alpha-molybdenum trichloride, under biaxial strain of -3.6% in the (001) plane | rVV10 | net magnetic moment μ: 0.00 μB/atom
LiAlFe4Se8 [F-43m], lattice parameters set to LiAlCo4Se8 values | WC | net magnetic moment μ: 0.30 μB/atom
TaVSe5 [I4mm], lattice parameters set to TaNbSe5 values | RPBE | net magnetic moment μ: 0.12 μB/atom
MnRuO3 [R3c], under biaxial strain of +2% in the (0001) plane | DFT (r2SCAN) (remark: doubtful) | net magnetic moment μ: 0.60 μB/atom
HfNi6Si6 [P6/mmm] | DFT-PBE | net magnetic moment μ: 0.00 μB/atom
V3BiO4F6 [I4/mmm] | PBE+U | net magnetic moment μ: 0.00 μB/atom
Co2PtPd [Pmmm], under biaxial strain of +1.5% in the (001) plane | DFT-PBE | net magnetic moment μ: 1.11 μB/atom
Fe2Cu2InAl [P-6m2], at 2.5 GPa | DFT-PBE | net magnetic moment μ: 0.74 μB/atom
NaCrSe2 [R-3m], uniaxial [1-100] strain of -1.5% | DFT (LDA) | net magnetic moment μ: 0.75 μB/atom [experiment: unstrained NaCrSe2 (R-3m): saturation moment per atom 0.75 μB (single crystal, in a saturating field, 2 K, SQUID magnetometry)]
rock-salt praseodymium arsenide | DFT-PBEsol | net magnetic moment μ: 0.99 μB/atom
La2CuVO6 [P4/mmm] | MS2 | net magnetic moment μ: 0.15 μB/atom
Mg2Gd5As6 [Pbam] | PBE+U | net magnetic moment μ: 2.76 μB/atom
MoWRu4Co2 [P-6m2] | revPBE | net magnetic moment μ: 0.40 μB/atom
Cu2ZnSiO4 [P-3m1] | DFT-PBEsol | net magnetic moment μ: 0.00 μB/atom
PdNi [R-3m] | optB88-vdW | net magnetic moment μ: 0.52 μB/atom
MnNBr [P-6m2], at 4 gigapascals | rVV10 (remark: not the ground state) | net magnetic moment μ: 1.32 μB/atom